Calculated properties

Mg2STe (space group I-42d, No. 122) by HSEsol → calculated minimum vertical gap between the valence and conduction bands 3.32 eV, calculated Eg^SOC 3.19 eV, density ρ 3.18 g/cm3, E_hull (compound itself excluded from the hull) 58 meV per atom
CoGa2Hf6 (space group P-62m, No. 189) by r2SCAN meta-GGA → density ρ 12.28 g/cm3, E_hull (compound itself excluded from the hull) 11 meV per atom, cohesive energy per atom 5.79 eV/atom
MoNiB2 (space group Pnma) by r2SCAN meta-GGA → bulk elastic modulus 306 GPa
CuC2H4SI (space group P-1, No. 2) by r2SCAN meta-GGA → r2SCAN electronic dielectric constant 3.82
Ag6O8SSn (space group I4_1/amd, No. 141) by r2SCAN meta-GGA → density ρ 6.59 g/cm3, E_hull (compound itself excluded from the hull) 80 meV per atom, cohesive energy per atom 3.65 eV/atom
Ga2InTe3 (space group C2/m, No. 12) by HSE06 hybrid DFT → HSE06 band gap of the free-standing monolayer 1.97 eV
Ag3Au7 (space group C2/m), (100) surface by r2SCAN meta-GGA → surface formation energy 1.04 J/m2
Rh4Ti (space group I4/m, No. 87) by r2SCAN meta-GGA → net spin moment 0.00 μB per atom
FeMnZr (space group Cmcm, No. 63), face: (0 0 1) by r2SCAN meta-GGA → γ_(001) for the most stable termination 1.60 J/m2, (001) work function for the energetically most favorable termination 3.86 eV
BaInSb (space group P4/nmm, No. 129) by r2SCAN+rVV10 → formation enthalpy -0.72 eV/atom
Gd3Pd2 (space group Pbam) by r2SCAN meta-GGA (remark: the magnetic order is undecided) → net spin moment 0.00 μB per atom
barium hafnium sulfide (space group Pnma, No. 62), point defect V_{S} (q = 0) by r2SCAN+rVV10 → vacancy-induced change in total magnetic moment 0.00 Bohr magnetons
Li3InBi2 (space group P-3m1) by r2SCAN+rVV10 → formation enthalpy -0.38 eV/atom
calcium zinc oxysulfide (space group P6_3mc, No. 186), point defect Ag_{Zn} by the study of a defect (r2SCAN, against HSE06's band edges, with one trapped carrier's self-interaction removed) → defect formation energy for a midgap Fermi level, minimized over the allowed atomic chemical potentials 0.99 eV
InNV2 (space group P6_3/mmc, No. 194) by DFT (PBEsol) → net spin moment 0.00 μB per atom
CaFe2O4-type calcium gallate by r2SCAN meta-GGA → density ρ 5.63 g/cm3, E_hull (compound itself excluded from the hull) 8 meV per atom, cohesive energy per atom 5.18 eV/atom
Bi8Ge7NbTe20 (space group Cm, No. 8) by r2SCAN+rVV10 → average volume per atom 31.2 Å³/atom
BWO (space group Aea2, No. 41) by HSE06 hybrid DFT → calculated minimum vertical gap between the valence and conduction bands 3.55 eV, calculated Eg^SOC 3.52 eV, density ρ 9.11 g/cm3, E_hull (compound itself excluded from the hull) -37 meV per atom [lab value: Bi2WO6 (Pca21): density 9.5 g/cm³]
Tl2O3 (space group R-3c) by r2SCAN meta-GGA → net spin moment 0.00 μB per atom
IrRu3 (space group P6_3/mmc, No. 194), (0001) slab by RPBE → non-dissociative N2 adsorption energy with the RPBE functional -0.33 eV
C2Nb4Si (space group Cmcm, No. 63), (130) slab by r2SCAN meta-GGA (remark: on (130), with the saddle 0.34 eV below the gas) → r2SCAN H2O(g) dissociative chemisorption barrier 0.00 eV
vanadium(III) oxide chloride (space group Pmmn, No. 59) by r2SCAN meta-GGA → formation enthalpy -2.22 eV/atom [lab value: formation enthalpy -138.4 kcal/mol (298 K)]
lithium magnesium orthosilicate (space group Pc, No. 7) by r2SCAN meta-GGA → average volume per atom 10.2 Å³/atom [lab value: Li2MgSiO4 (P21/c): volume 10.51 Å³/atom (diffraction)]
Be2CdS3 (space group Fdd2, No. 43), gap: G0W0 by G0W0 from r2SCAN → calculated Eg^dir (G0W0, no excitonic effects) 4.57 eV